First-principles data

MgSnN2 (magnesium tin nitride) in #156, -2% isotropic strain within the (0001) plane by HSE03 -> calculated min. direct gap 0.580 eV [expt.: unstrained MgSnN2 (alloy, Fm-3m): band gap 2.3 eV]